Computed values

We ran DFT (PBE) on ordered InP0.5As0.5 in P-4m2, no. 115 and found that its unit-cell parameter a is 4.293 Å, its cell length c is 6.078 Å, its theoretical density is 4.975 g/cc and its average nearest-neighbor distance is 2.615 Å.

We ran DFT (PBEsol) on a two-dimensional structure of arsenic triselenide (+1.6% uniaxial strain along a shortest lattice vector) and found that its unit-cell parameter a is 4.216 Å, its b is 11.96 Å, its average nearest-neighbor distance is 2.395 Å, its height difference Δz between the highest and lowest atoms is 2.917 Å, its min. As–1NN distance is 2.380 Å and its longest center-to-vertex distance in the As coordination polyhedron is 2.455 Å.

Experimentally, MnB (Pnma) has a = 5.563, b = 2.977, c = 4.147 Å (300 K, diffraction, on the paper's own axes). Experimentally, unstrained MnB (Pnma) has a density of 6.12 g/cm³ (288 K). When FeB-type MnB in Pnma (+1% uniaxial strain along [100]) is calculated with DFT (PBE), the unit-cell parameter a is 5.496 Å, the b is 2.972 Å, the cell length c is 4.102 Å, the theoretical density is 6.517 g/cc, the average nearest-neighbor distance is 1.983 Å and the min. Mn–1NN distance is 2.166 Å.

In experiments on unstrained CuGaO2 (R-3m), the density is 6.034 g/cm³ (X-ray). When copper gallium oxide in Cmc2_1, no. 36 (+4.5% biaxial strain in the (010) plane) is calculated with rev-vdW-DF2, the unit-cell parameter a is 3.346 Å, the b is 5.606 Å, the cell length c is 10.45 Å, the theoretical density is 5.602 g/cc, the average nearest-neighbor distance is 1.914 Å and the min. O–1NN distance is 1.862 Å.

When Fe2Co3Ni3 in Pmmm, no. 47 is calculated with DFT (PBEsol), the unit-cell parameter a is 3.486 Å, the b is 3.509 Å, the cell length c is 6.931 Å, the theoretical density is 9.101 g/cc and the average nearest-neighbor distance is 2.451 Å.

When Gd2Ni2Cd in P4/mbm is calculated with PBE+U, the unit-cell parameter a is 7.393 Å and the cell length c is 3.775 Å.

When NbSi5C3Ge3 in P3m1 (+3.6% biaxial strain in the (0001) plane) is calculated with DFT (PBE), the unit-cell parameter a is 3.596 Å, the cell length c is 18.01 Å, the theoretical density is 4.011 g/cc, the average nearest-neighbor distance is 2.088 Å, the min. C–1NN distance is 1.868 Å and the longest center-to-vertex distance in the C coordination polyhedron is 2.147 Å.

When Bi2FeAlO6 in R3 is calculated with DFT (PBE), the unit-cell parameter a is 5.540 Å, the cell length c is 13.85 Å, the theoretical density is 8.077 g/cc, the average nearest-neighbor distance is 2.005 Å, the min. O–1NN distance is 1.896 Å and the longest center-to-vertex distance in the O coordination polyhedron is 2.011 Å.